First-principles data

Q: What does PBE give for Ga-site Mg in beta-GaAlO3 (16.7% Mg-doped)?
A: The maximum spin magnetic moment on a single atom is 0.141 μ_B.

Experimentally, Li2MnO3 (C2/m) has an ordered moment of 2.296 μB (single crystal, for Mn, 10 K, single-crystal neutron diffraction).
Task: estimate the PBEsol result for monoclinic Li2MnO3.
Answer: maximum spin magnetic moment on a single atom 2.330 μ_B

Q: What does PBEsol give for the (0001) facet of karelianite (V2O3) (4.7 Å slab) (remark: doubtful)?
A: The maximum spin magnetic moment on a single atom is 1.887 μ_B.

Task: estimate the HSE03 result for a (100) film of manganese cobalt fluoride (MnCoF4) (thickness ≈ 10 Å, indexed as {110} in the underlying tetragonal cell) (remark: not the ground state).
Answer: maximum spin magnetic moment on a single atom 4.262 μ_B

Q: What does r2SCAN give for the (100) facet of O'3-NaNiO2 (7.5 Å slab)?
A: The maximum spin magnetic moment on a single atom is 0.859 μ_B.

Task: estimate the PBEsol result for a neutral missing K atom in CsKBrI (#25) (biaxially strained by +1% in the (100) plane (ordered-cell indices), supercell of 32 atoms).
Answer: maximum spin magnetic moment on a single atom 0.073 μ_B

Task: estimate the PBEsol result for chromium tantalum oxide (CrTaO4) (#109).
Answer: maximum spin magnetic moment on a single atom 2.307 μ_B

Q: What does r2SCAN give for Hf-site Nb in HfSiC2 (#160) (+2.25% biaxial strain in the (0001) plane (indexed on the ordered cell), 1 in 7)?
A: The maximum spin magnetic moment on a single atom is 0.166 μ_B.

Q: What does mBJ give for hafnium vanadium oxide (HfVO4) (#31)?
A: The maximum spin magnetic moment on a single atom is 0.920 μ_B.

Q: What does PBEsol give for a neutral C interstitial in CrAsBr (R3m) (24-atom cell) (remark: doubtful)?
A: The maximum spin magnetic moment on a single atom is 2.705 μ_B.

Task: estimate the r2SCAN result for a (100) film of InGaO3 (about 13 Å thick (on the ordered crystal's own axes), with Gd for the outermost In).
Answer: maximum spin magnetic moment on a single atom 6.810 μ_B

Q: What does RPBE+U give for gadolinium lutetium scandium oxide (Gd2LuScO6) (#14)?
A: The maximum spin magnetic moment on a single atom is 6.836 μ_B.

Q: What does LDA give for BiI3-type VBr3?
A: The maximum spin magnetic moment on a single atom is 1.801 μ_B.

In the lab, K2MnF4 (I4/mmm) shows an ordered moment of 4.54 μB (K2NiF4 type, single crystal, for Mn, 4.2 K, neutron scattering).
Task: estimate the LDA result for layered perovskite K2MnF4.
Answer: maximum spin magnetic moment on a single atom 4.857 μ_B

Task: estimate the r²SCAN+D3(BJ)-ATM result for a neutral As vacancy (site 2 of 5) in In6PAs5 (P3m1) (36-atom cell).
Answer: maximum spin magnetic moment on a single atom 0.063 μ_B

Q: What does BLYP give for the (010) surface of Na2MnCl4 (Pbam) (11.8 Å film)?
A: The maximum spin magnetic moment on a single atom is 4.471 μ_B.

Experiment gives MnO (R-3m) an ordered moment of 4.7 μB (NaCl type, rhombohedrally distorted, for Mn).
Task: estimate the PBE result for manganese oxide (MnO) (#166).
Answer: maximum spin magnetic moment on a single atom 4.322 μ_B

Task: estimate the PBE+D3(BJ) result for a sheet of vanadium tin sulfide (VSn2S6) (#12) (2-layer stack).
Answer: maximum spin magnetic moment on a single atom 1.020 μ_B

Task: estimate the PBE+U result for strontium iron nickel oxide (Sr2FeNiO6) (#123).
Answer: maximum spin magnetic moment on a single atom 3.583 μ_B

Task: estimate the rev-vdW-DF2 result for GeCr2SiTe6 (#146).
Answer: maximum spin magnetic moment on a single atom 3.021 μ_B

Q: What does PBE+U give for the (001) facet of Fe2TeO6 (#136) (17.9 Å slab) (remark: not the ground state)?
A: The maximum spin magnetic moment on a single atom is 4.180 μ_B.

Q: What does PBE give for titanium vanadium oxide (TiVO4) (#11)?
A: The maximum spin magnetic moment on a single atom is 1.011 μ_B.

Q: What does RPBE give for C substituting for N (site 1 of 4) in HfSi2N4 (Cc) (1 in 16)?
A: The maximum spin magnetic moment on a single atom is 0.191 μ_B.

Task: estimate the HSE06 result for K4Na2MnCl8 (I4/mmm).
Answer: maximum spin magnetic moment on a single atom 4.482 μ_B

Task: estimate the PBE result for the (010) facet of tantalum titanium oxide (TaTiO4) (#65) (6.8 Å slab).
Answer: maximum spin magnetic moment on a single atom 0.553 μ_B

Q: What does WC give for Ni20B6Sn3 (#225) (remark: doubtful: the moment doesn't fit the electron count, so bands are partly filled on this k-mesh)?
A: The maximum spin magnetic moment on a single atom is 0.029 μ_B.

Task: estimate the PBE result for the (100) facet of manganese vanadium silicide (MnVSi2) (#4) (4.6 Å slab).
Answer: maximum spin magnetic moment on a single atom 0.001 μ_B

Task: estimate the PBE result for a neutral missing Ge atom in Ge3Si3N8 (#146) (28-atom simulation cell) (remark: doubtful).
Answer: maximum spin magnetic moment on a single atom 0.508 μ_B

Q: What does r2SCAN give for MnCo2ZnF8 (Pm)?
A: The maximum spin magnetic moment on a single atom is 4.305 μ_B.

Q: What does LDA give for a sheet of tungsten rhenium sulfide (WRe2S6) (remark: doubtful: the smearing may have much effect on the result)?
A: The maximum spin magnetic moment on a single atom is 0.001 μ_B.

Q: What does PBEsol give for a sheet of CdCl2-type NiI2 (R-3m) (3 layers) (remark: not the ground state)?
A: The maximum spin magnetic moment on a single atom is 1.252 μ_B.

Q: What does HSE06 give for Zr4CrN5 (Immm)?
A: The maximum spin magnetic moment on a single atom is 2.781 μ_B.